DFT results

With PBEsol, we obtain for the lead zirconium titanium oxide Pb₂ZrTiO₆ (No. 87) (biaxially strained by +3% in the (001) plane, cell otherwise fixed) (remark: doubtful) an electron effective mass m* of 0.82 m_0.
Calculations on the Co-Au-Cu-In compound CoAuCuIn (No. 216) (-1.2% (110) biaxial strain) with PET-OMat-S (machine-learned potential) yield an energy relative to the unstrained structure of 3.124 meV/atom and an average in-plane stress (σ_xx + σ_yy)/2 (tensile > 0) of -2.807 GPa.
Calculations on Dy2CdFe2Sn3 (Cmcm) with PBE yield a lattice parameter a of 4.446 angstrom, a cell length b of 16.73 angstrom and a length of lattice vector c of 9.582 angstrom.
Calculations on the gadolinium copper oxide Gd₂CuO₄ (No. 139) (-1.5% uniaxial strain parallel to [001]) with PBE yield a lattice parameter a of 3.920 angstrom, a length of lattice vector c of 11.79 angstrom, a density of 8.099 g/cm^3, a mean nearest-neighbour distance of 2.145 angstrom, a smallest first-neighbour distance of copper of 1.960 angstrom and a longest Cu–X distance (X = first-shell neighbor) of 1.960 angstrom. When unstrained Gd2CuO4 (I4/mmm) is measured, a = 3.892, c = 11.878 Å (diffraction).
Calculations on the magnesium cobalt tin sulfide MgCo₂Sn₂S₂ (No. 12) with PET-OMat-S (machine-learned potential) (remark: without LO-TO splitting) yield a highest phonon wavenumber at q = 0 (without LO–TO splitting) of 462 cm^-1.
Calculations on Mg3Hg (Pm-3m) with PBEsol yield a DOS within ~0.2 eV of E_F of 0.387 states/eV per atom, a G_VRH of 19.51 GPa, an E_VRH of 51.40 GPa, a C11 of 63.46 GPa, a C12 of 38.68 GPa and a C44 of 26.45 GPa.
Calculations on ZrNbSiN (No. 160) with r2SCAN yield a DOS within ~0.2 eV of E_F of 0.241 states/eV per atom and an average electron speed at the Fermi level of 3.729 10⁵ m/s.
Calculations on a nanosheet of GeBi₂Te₄ (uniaxially strained in-plane by +1%, normal to a shortest lattice vector) with PBE yield a calculated minimum vertical band gap of 0.550 eV.
With PET-MAD-S 1.6 (machine-learned potential), we obtain for Suzuki-type Li₆MgCl₈ (No. 225) a lowest zone-centre optic mode frequency (negative when imaginary) of 111.5 cm^-1.
With PBE, we obtain for BaCaTiNbO₆ (No. 99) (at 5 gigapascals) a mean atomic volume of 12.7 A^3/atom.
With HSE06, we obtain for the manganese telluride MnTe (No. 194) (at 2 gigapascals) a magnetic moment of 0.00 μ_B/atom.
Calculations on cubic Laves phase LuAl2 (Fd-3m) with PBE yield a formation enthalpy of -0.49 eV atom⁻¹.
With PBE, we obtain for the tantalum manganese hydride TaMnH (No. 38) a mean atomic volume of 10.6 A^3/atom.
With rev-vdW-DF2, we obtain for Mo3O5Se4 (Amm2) a formation enthalpy of -1.12 eV atom⁻¹.
Calculations on beta-cristobalite SiO₂ (No. 122) (at 5 gigapascals) with PET-OMat-S (machine-learned potential) yield a mean atomic volume of 13.2 A^3/atom. Measurements on SiO2 (P3221) at ambient pressure find a volume of 12.55 Å³/atom (diffraction).
With PET-OMat-S (machine-learned potential), we obtain for the La-Ga compound LaGa₂ (No. 191) (remark: without LO-TO splitting) a highest phonon wavenumber at q = 0 (without LO–TO splitting) of 233 cm^-1.
Calculations on A15 Nb₃Sn (No. 223) (at 6 gigapascals) with WC yield a DOS within ~0.2 eV of E_F of 1.407 states/eV per atom.
Calculations on the bismuth sulfide Bi₂S₃ (No. 62) (+2% uniaxial strain parallel to [010]) with PBE+D3(BJ) yield a hole conductivity effective mass (directional harmonic mean) of 1.169 m_0, an energy relative to the unstrained structure of 2.049 meV/atom and a longitudinal stress in uniaxial tension (+) or compression (−) of 1.415 GPa.
Calculations on a nanosheet of AlBN₂ with RPBE+D3 yield an average in-plane Young's modulus of the sheet of 146.9 N/m.
With PBE, we obtain for the Ni-Bi compound NiBi₄ (No. 125) a mean atomic volume of 27.6 A^3/atom.
With MEAM (force field), we obtain for the Mn-Co compound MnCo₇ (No. 123) (+2% (110) biaxial strain) an energy relative to the unstrained structure of 9.088 meV/atom and an average in-plane stress (σ_xx + σ_yy)/2 (tensile > 0) of 6.303 GPa.
With LDA, we obtain for the barium calcium tungsten oxide BaCaW₂O₈ (No. 82) (-1% (001) biaxial strain) a mean atomic volume of 14.0 A^3/atom.
With rVV10, we obtain for the strontium tantalum tin oxide Sr₂TaSnO₆ (No. 123) a DOS within ~0.2 eV of E_F of 0.138 states/eV per atom.
With SevenNet-l3i5 (machine-learned potential), we obtain for PbSrHfTiO₆ (No. 25) a lowest zone-centre optic mode frequency (negative when imaginary) of 28.16 cm^-1.